DFT results

formula & space group & expt. & theory & remark & atomic volume [Å^3/atom] \\
\hline
CdZn$_{4}$SSe$_{4}$ & I$\bar{4}$m2 & - & DFT-r2SCAN & - & 23.2 \\
SrSbO3 & C2/m & - & DFT-HSE06 & - & 14.3 \\
CsCuF$_{3}$ & I4/mcm & - & PET-MAD-S 1.6 (machine-learned potential) & - & 16.3 \\
americium(III) chloride & P6$_{3}$/m & volume 24.86 Å³/atom (diffraction) & DFT-PBEsol & - & 24.0 \\
Ta$_{2}$MoWS$_{8}$ & Pmm2 & - & HSE06+D3(BJ) & - & 17.5 \\
AgAlSTe & I2$_{1}$2$_{1}$2$_{1}$ & - & DFT-HSE06 & doubtful: two programs disagree under PBEsol & 25.8 \\
AuClF & C2/c & - & HSE06+D3(BJ) & - & 19.8 \\
Y2Cu2Te & P-6m2 & - & DFT-PBEsol & - & 22.4 \\
Ti$_{3}$PdNi$_{2}$ & P4/mmm & - & r2SCAN+rVV10 & - & 13.9 \\
MoMnFeGa & F$\bar{4}$3m & - & DFT-r2SCAN & - & 12.3 \\
ordered Sn$_{0.75}$Ge$_{0.25}$Se & P4/mmm & - & DFT-PBEsol & - & 25.0 \\
strontium trisulfide & Aea2 & - & MACE-MPA-0 (machine-learned potential) & - & 26.3 \\